Computed values

[DFT (PBEsol)] Sc6As3Te2Se [C2/m]: longitudinal wave velocity of the polycrystalline aggregate = 5.312 km s⁻¹, polycrystalline shear wave velocity = 3.104 km s⁻¹, θD from the mean sound velocity = 369.4 K
[HSE06 hybrid DFT] ZrTiGe2Sb2 [P4mm]: calculated bandgap = 0.00 eV
[rigid-ion Morse (force field)] MgSiO3 (magnesium metasilicate) [C2/m]: GH = 81.19 GPa, Hill-averaged Young's modulus = 205.2 GPa, Hill-averaged Poisson ratio = 0.264, longitudinal wave velocity of the polycrystalline aggregate = 8.778 km s⁻¹, polycrystalline shear wave velocity = 4.972 km s⁻¹, θD from the mean sound velocity = 760.2 K; vs experiment: MgSiO3 (bridgmanite, Pnma): transverse speed of sound = 6.69 km/s; MgSiO3 (orthorhombic): Poisson's ratio = 0.216 (single crystal, 298 K, Hill average from single-crystal elastic constants, Brillouin scattering); MgSiO3 (perovskite (GdFeO3 type), Pnma): shear modulus = 184.2 GPa (Hill average); MgSiO3 (perovskite, Pnma): longitudinal speed of sound = 11.1 km/s (298 K); MgSiO3 (phase not stated): Young's modulus = 90 GPa (ceramic), Debye temperature = 710 K
[DFT (PBEsol)] In2AlGa3P6 [P1]: V/N = 21.8 Å3/atom
[DFT (PBEsol)] Mg2SiO4 (magnesium orthosilicate) [Fd-3m], +3% (110) biaxial strain, out-of-plane dimension fixed: εs = 9.3; vs experiment: unstrained Mg2SiO4 (forsterite, Pnma): static permittivity = 6.5 (commercial forsterite ceramic)
[ωB97X] ilmenite-type MnNiO3: magnetic moment per atom = 0.20 μB per atom; vs experiment: saturation moment per atom = 0.152 μB (0 K)
[PET-OMat-S (machine-learned potential)] Hf3TiRh2 [P4mm]: ΔEf = -0.60 eV atom⁻¹
[DFT (PBEsol)] Cu3Sb (tricopper antimonide) [I4/mmm], at the lattice parameters of Ni3Sb: electron-phonon resistivity at 300 K = 6.3 μΩ-cm
[HSE06 hybrid DFT] Cd2PbHgSTe3 [Pm] (remark: doubtful: the cell and its end members may not have kept one structure): Cd3HgSTe3–Pb3HgSTe3 mixing energy (Pm endmembers as reference) = 15.02 meV atom⁻¹
[HSE06 hybrid DFT] L12 TiRh3: V/N = 13.7 Å3/atom; vs experiment: volume = 13.96 Å³/atom (diffraction)
[AM05] VAgZn2 [P4/mmm], at the lattice parameters of VAgAl2: density of states within about 0.2 eV of the Fermi energy = 0.602 states/eV per atom, average Fermi velocity = 3.991 10⁵ m/s
[r²SCAN+SOC] Ru2CuAl3 [Cmmm], 7.5 GPa: density of states within about 0.2 eV of the Fermi energy = 0.283 states/eV per atom
[r²SCAN+SOC] NbTiSi4 [C2/m] (remark: doubtful: it includes the strain energy of another functional's geometry): ΔEf = -0.36 eV atom⁻¹
[HSE06 hybrid DFT] Fr2CaZnI6 [P-3m1]: calculated Eg^dir = 3.133 eV
[GFN1-xTB (tight binding)] CGe [C2/m]: V/N = 12.8 Å3/atom
[vdW-DF-cx] TiPdPtTe3Se3 [R3] (remark: doubtful: it includes the strain energy of another functional's geometry): Ti2PdTe3Se3–PdPt2Te3Se3 mixing energy (R3 endmembers as reference) = 67.26 meV atom⁻¹